ordered GaSe0.25S0.75 (C2/m), C2/m order with 44% unlike pairs by rev-vdW-DF2 -> mean atomic volume 22.7 Å^3/atom
U-Ni-Sn compound UNiSn2 (P4/nmm) by DFT-PBEsol (remark: not the ground state) -> formation energy -0.13 eV atom⁻¹
Mg-Ir-Pt-Al compound Mg4IrPtAl2 (P-6m2) by PET-OMAD-S (machine-learned potential) -> mean atomic volume 17.4 Å^3/atom
Al1 Cu1 S1 Se1 (Pc), P1 order with 50% unlike pairs by SevenNet-l3i5+D3(BJ) (machine-learned potential) -> mean atomic volume 19.6 Å^3/atom
K4AuCuAsP (Cm) by HSE12 -> calculated band gap E_g 1.93 eV
Ge1 Hf3 Si2 Zr3 (P-62m) by DFT-PBEsol -> lowest ω_opt(Γ) (< 0 if imaginary) 99.08 cm^-1
O6 Te1 W1 (Cmmm), -0.8% biaxial strain in the (100) plane by PBE0@PBE -> calculated band gap E_g 3.71 eV
In4Ga3As6Sb (R3m) by DFT-r2SCAN -> mean atomic volume 26.9 Å^3/atom
Cr3GaC2 (P63/mmc) by HISS -> magnetic moment per atom 1.27 Bohr magnetons per atom
magnesium scandium tin oxide (MgSc2SnO) (P4/mmm) by DFT-r2SCAN -> formation energy -1.17 eV atom⁻¹
gold barium bismuth arsenide (Au8Ba2Bi3As) (Pm) by vdW-DF3-opt2 (remark: doubtful: it includes the strain energy of another functional's geometry) -> formation energy -0.27 eV atom⁻¹
HfRhPb (Pnma) by N12 -> density of electronic states g(E) within roughly 0.4 eV on either side of the Fermi level 0.584 states/eV per atom
Pb4 Se3 Sn1 Te2 (I4mm), -1% biaxial strain in the (001) plane by DFT-PBEsol -> mean atomic volume 29.6 Å^3/atom
calcium platinum silicide (CaPt3Si2) (P6/mmm) by DFT-PBEsol (remark: doubtful: two programs disagree under PBEsol) -> single-crystal elastic constant C11 221.2 GPa, single-crystal elastic constant C33 356.3 GPa
Au-Cu compound Au4Cu3 (Immm) by DFT-PBEsol -> density of electronic states g(E) within roughly 0.2 eV on either side of the Fermi level 0.259 states/eV per atom, isotropic shear modulus μ (Hill approximation) 40.41 GPa, Young's modulus (Voigt–Reuss–Hill average) 112.4 GPa, VRH Poisson's ratio 0.391, polycrystalline longitudinal sound velocity 3.766 km/s, v_t (polycrystal) 1.596 km/s
Hf4GaSe8 (F-43m) by DFT-HSE06 -> mean atomic volume 24.0 Å^3/atom
wurtzite BP, +2.25% shear strain between [1-100] and [11-20] by PBE0-1/3 -> calculated band gap E_g 2.76 eV [measured: unstrained BP (F-43m): band gap = 2.1 eV]
barium zinc fluoride (Ba2ZnF6) (I4/mmm) by DFT-r2SCAN -> mean atomic volume 15.1 Å^3/atom
magnesium cadmium zinc sulfide (Mg4CdZnS6) (P2/m) by DFT-HSE06 -> calculated band gap E_g 2.47 eV
Al4N2AsSb (P-4m2), on the lattice of Ga4N2AsSb by DFT-r2SCAN -> ⟨d_NN⟩ 2.147 Å, mean bond length between the Al site and its 2 nearest neighbours 2.017 Å
chromium tantalum hafnium carbide (Cr2TaHfC4) (P2/m) by DFT-HSE06 (remark: not the ground state) -> mean atomic volume 10.5 Å^3/atom
Nb1 Se2 Sn2 Te4 (P3m1) by HSE06+D3(BJ) -> density of electronic states g(E) within roughly 0.2 eV on either side of the Fermi level 0.288 states/eV per atom
Fe-Mn compound Fe7Mn (Pmmm) by OFR2 -> magnetic moment per atom 2.21 Bohr magnetons per atom
barium manganese sulfide (Ba2MnS3) (Pnma), on the lattice of Ba2ZnS3 by vdW-DF2 -> maximum spin magnetic moment on a single atom 4.077 μ_B [measured: unstrained Ba2MnS3 (orthorhombic Pnma): ordered moment = 3.38 μB (single crystal, for Mn, 4 K, single-crystal neutron diffraction)]
h-BN (P6_3/mmc), -3.6% uniaxial strain along [1-100] by r2SCAN+rVV10 -> mean atomic volume 8.6 Å^3/atom [measured: unstrained BN (P63/mmc): volume = 9.04 Å³/atom (diffraction)]
AlB4N5 (I-4m2) by DFT (LDA) -> average high-frequency dielectric constant 4.709, long-wavelength index of refraction (isotropic average) 2.170, birefringence Δn (n_e − n_o) 0.003
half-Heusler TiPtGe, +1.5% uniaxial strain along [110] by TASK (remark: doubtful) -> conduction-band effective mass 0.57 m_e
Ge1 Sc1 Si1 (Cmcm) by DFT-PBEsol -> mean atomic volume 17.1 Å^3/atom
Nb-Ni compound Nb3Ni4 (I4/mmm), +1.5% biaxial strain in the (110) plane, other dimensions held by DFT-r2SCAN -> density of electronic states g(E) within roughly 0.2 eV on either side of the Fermi level 0.611 states/eV per atom, E_strain 8.422 meV per atom, average in-plane stress (tensile positive) 6.832 GPa
Ti7Bi (I4/mmm), +3% biaxial strain in the (110) plane, other dimensions held by DFT-r2SCAN -> density of electronic states g(E) within roughly 0.2 eV on either side of the Fermi level 1.152 states/eV per atom, E_strain 23.73 meV per atom, average in-plane stress (tensile positive) 7.248 GPa
Mn-Cr-Co compound Mn14CrCo (P4/mmm) by r2SCAN-L -> density of electronic states g(E) within roughly 0.4 eV on either side of the Fermi level 1.430 states/eV per atom
TaNi2Al2Ge (I4/mmm) by MS0 -> density of electronic states g(E) within roughly 0.4 eV on either side of the Fermi level 0.313 states/eV per atom